DFT results

1. RbTlBr3 [R-3], Zn_Tl defect (site 1 of 2), 1 in every 6 substituted: r2SCAN calculated widest gap near the Fermi level 1.486 eV, calculated gap between filled and empty levels 0.000 eV
2. stannite Cu2HgGeS4 [I-42m], In_Hg defect, 1 in every 4 substituted: HSE06 calculated widest gap near the Fermi level 0.853 eV, calculated gap between filled and empty levels 0.000 eV [expt.: undoped Cu2HgGeS4 (high-temperature orthorhombic, Pmn21): band gap 1.6 eV]
3. GdNbO4 [C2/c], V substituting for Nb, 1 in 4: PBEsol calculated widest gap near the Fermi level 2.944 eV, calculated gap between filled and empty levels 2.944 eV [expt.: undoped GdNbO4 (monoclinic fergusonite, C2/c): band gap 4.93 eV (powder, UV-vis diffuse reflectance)]
4. Ba2LaRuO6 [R-3]: HSE12 (remark: not the ground state) calculated widest gap near the Fermi level 2.882 eV, calculated gap between filled and empty levels 2.882 eV, largest spin moment on one atom 1.954 μB [expt.: Ba2LaRuO6 (P-1): ordered moment 1.96 μB (powder, for Ru, neutron diffraction)]
5. LiNbO3-type ZnSnO3 [R3c]: PBE0 calculated widest gap near the Fermi level 3.922 eV, calculated gap between filled and empty levels 3.922 eV [expt.: band gap 3.4 eV]
6. Mg2SiO4 [P-3m1], Cr_Si defect, 1 in every 6 substituted: HSE06 calculated widest gap near the Fermi level 4.054 eV, calculated gap between filled and empty levels 4.054 eV, net spin moment of the cell 2 μB, largest spin moment on one atom 1.658 μB [expt.: undoped Mg2SiO4 (Pnma): optical gap 8.4 eV (optical absorption and reflectivity)]
7. SrPbHf2O6 [Amm2], Nb_Hf defect, 1 in every 6 substituted: HSE06 calculated widest gap near the Fermi level 2.647 eV, calculated gap between filled and empty levels 1.735 eV, net spin moment of the cell 1 μB, largest spin moment on one atom 0.480 μB
8. BiO2 [P-1], Ru_Bi defect (6-fold site), 1 in every 12 substituted: HSE06 calculated widest gap near the Fermi level 1.794 eV, calculated gap between filled and empty levels 1.794 eV, net spin moment of the cell 3 μB, largest spin moment on one atom 1.806 μB [expt.: undoped BiO2 (C2/c): optical gap 2.0 eV (at an unstated temperature)]
9. Sc4InGaN6 [Pmm2], V_Sc^{0} defect (site 4 of 4), 24 atoms per supercell: HSE06 (remark: doubtful: the moment doesn't fit the electron count, so bands are partly filled on this k-mesh) calculated widest gap near the Fermi level 1.620 eV, calculated gap between filled and empty levels 0.000 eV, net spin moment of the cell 0.500 μB, largest spin moment on one atom 0.298 μB
10. Ca3V2O8 [C2/m], Te_V defect, 1 in every 8 substituted: PBEsol calculated widest gap near the Fermi level 1.601 eV, calculated gap between filled and empty levels 0.531 eV [expt.: undoped Ca3V2O8 (R3c): optical gap 3.5 eV (fundamental absorption boundary, optical absorption)]
11. MgV2O6 [C2/c], Cu_Mg defect, 1 in every 4 substituted: LC-ωPBE calculated widest gap near the Fermi level 8.919 eV, calculated gap between filled and empty levels 8.919 eV, net spin moment of the cell 1 μB, largest spin moment on one atom 0.786 μB
12. CsB2TaO6 [Pmn21], Nb_Ta defect, 1 in every 4 substituted: HSE06 calculated widest gap near the Fermi level 4.849 eV, calculated gap between filled and empty levels 4.849 eV
13. Li2BeSiTe4 [I-4]: HSE06 calculated widest gap near the Fermi level 2.204 eV, calculated gap between filled and empty levels 2.204 eV
14. B4 MgSe, Bi_Mg defect, 1 in every 24 substituted: AM05 calculated widest gap near the Fermi level 1.664 eV, calculated gap between filled and empty levels 0.410 eV [expt.: undoped MgSe (zinc blende, F-43m): band gap 4.05 eV (300 K)]
15. Mg3Pb5S8 [Amm2], Be_Mg defect (site 1 of 2), 1 in every 6 substituted: HSE06 calculated widest gap near the Fermi level 1.920 eV, calculated gap between filled and empty levels 1.920 eV
16. InBiTe2 [R3m]: PBE0-1/3+SOC calculated widest gap near the Fermi level 1.059 eV, calculated gap between filled and empty levels 1.059 eV